Simulation summary

| formula | space group | measured | theory | result |
|---|---|---|---|---|
| AlPO4 | P-43m, cubic | AlPO4 (trigonal, P3121): density = 2.56 g/cm³ (single crystal, 298 K) | DFT (r2SCAN) | density 3.62 g/cc; formation energy with respect to competing phases 267 meV per atom; cohesion energy 5.65 eV per atom |
| barium terbium telluride (Ba5TbTe3) | Cm, monoclinic | - | DFT (r2SCAN) | volume 49.6 Å^3/atom |
| MnFe4N5 | I-4 | - | DFT (r2SCAN) | density 5.32 g/cc; cohesion energy 4.78 eV per atom; total DOS at the Fermi energy 0.271 per eV per atom |
| MoN | P63/mmc | MoN (P63mc): shear modulus = 190 GPa (ultrasonic sound velocities) | DFT (r2SCAN) | shear modulus of elasticity 225 GPa; modulus of elasticity 563 GPa |